formula & symmetry & expt. & method & volume [Å³/atom] \\
\hline
AgZr$_{5}$Sb$_{3}$ & P6$_{3}$/mcm, #193 & - & r2SCAN & 21.4 \\
C$_{24}$H$_{16}$Cu$_{4}$N$_{30}$ & P$\bar{1}$, #2 & - & r2SCAN+rVV10 & 10.7 \\
CrTaGe & P$\bar{6}$2m, #189 & - & r2SCAN & 15.2 \\
C$_{14}$H$_{12}$ClNO$_{2}$ & P$\bar{1}$, #2 & - & r2SCAN+rVV10 & 9.8 \\
NpZnKSe$_{3}$ & Cmcm, #63 & - & r2SCAN+rVV10 & 28.0 \\
PdNi$_{4}$V$_{5}$ & P4/mmm, #123 & - & r2SCAN & 12.2 \\
NpCu$_{2}$Cs$_{2}$Se$_{4}$ & C2/m, #12 & - & r2SCAN+rVV10 & 27.4 \\
Al$_{2}$AuIr$_{2}$CrTi$_{2}$ & P$\bar{4}$m2, #115 & - & r2SCAN & 14.5 \\
Co$_{2}$Pm$_{5}$O$_{12}$ & C2/m, #12 & - & r2SCAN+U & 13.6 \\
CuMnSn2Te5 & Cmc21 & - & r2SCAN+rVV10 & 28.1 \\
C$_{6}$H$_{4}$KN$_{3}$O$_{3}$S & P2$_{1}$2$_{1}$2$_{1}$, #19 & volume 11.60 Å³/atom (193 K, diffraction) & r2SCAN+rVV10 & 11.2 \\
CsNaCoCl4 & P21/m & - & r2SCAN+U+rVV10 & 28.2 \\
Mg$_{2}$Y$_{6}$C & C2/m, #12 & - & r2SCAN & 27.7 \\
Ga$_{2}$HgO$_{4}$ & Fd$\bar{3}$m, #227 & - & r2SCAN & 11.7 \\
Rh$_{2}$CaSiP & I4mm, #107 & - & r2SCAN & 16.1 \\
CuLaSrTlO$_{5}$ & P4mm, #99 & - & r2SCAN+U & 14.0 \\